Computed values

HISS run on CaIrInGa2Al (space group Pmma, no. 51), zirconium-for-calcium substitution, on 1 of 4 sublattice sites finished: electronic density of states near the Fermi level (within about 0.4 eV) = 0.162 states/eV per atom
HISS run on copper germanium sulfide (Cu2GeS3) (space group Imm2, no. 44), oxygen-for-sulfur substitution (next to 2 Cu and 2 Ge), on 1 of 15 sublattice sites finished: electronic density of states near the Fermi level (within about 0.4 eV) = 0.008 states/eV per atom
PET-OMat-S (machine-learned potential) run on Fe2PtNi (space group I4/mmm, no. 139), (100)-oriented surface, 7.3 Å thick film finished: surface energy = 2.3 J/m^2
DSH run on tetragonal SiS2 (space group I-42d), Sn substituting for Si, 1 in 16 finished: calculated width of the largest electronic gap close to EF = 4.752 eV, calculated energy gap between occupied and unoccupied states = 4.752 eV
DFT (r2SCAN) run on Ta7In (space group Cmmm, no. 65) finished: electronic density of states near the Fermi level (within about 0.4 eV) = 0.800 states/eV per atom
DFT (PBEsol) run on Ba2IrO4 (space group I4/mmm), (001) surface, 6.6 Å film finished: calculated energy band gap = 0.0 eV [experiment: Ba2IrO4 (I4/mmm): band gap = 0.11 eV (film, 295 K, optical absorption edge)]
HISS run on IrPTe (space group P213), (001) surface, 15.1 Å film finished: IP = 5.5 eV
r2SCAN-L run on MgAu6In (space group P-6m2, no. 187), neutral gold monovacancy (site 2 of 2), 24-atom host supercell (remark: doubtful) finished: electronic density of states near the Fermi level (within about 0.4 eV) = 0.348 states/eV per atom
DFT (r2SCAN) run on Rh2SnPb3 (space group Fmm2) finished: electronic density of states near the Fermi level (within about 0.4 eV) = 0.505 states/eV per atom, formation energy referenced to the I4/mcm phases of RhSn2 and RhPb2 = 15.02 meV per atom
hybrid DFT (HSE06) run on Ba2SrAl2As4 (space group C2/m, no. 12), (010)-oriented surface, 4.2 Å thick film finished: calculated direct band gap = 1.853 eV
DFT (r2SCAN) run on rock-salt ScN (space group Fm-3m), Rh substituting for Sc, 1 in 27 finished: cell parameter a = 4.485 Å, mean distance between the dopant and its 6 nearest neighbours = 2.241 Å, ΔV/V (per-atom volumes) = -0.838 %
HSE12s run on PdAu4Ag3 (space group I4/mmm, no. 139), (100)-oriented surface, 10.1 Å thick film (remark: doubtful: it includes the strain energy of another functional's geometry) finished: surface energy = 0.9 J/m^2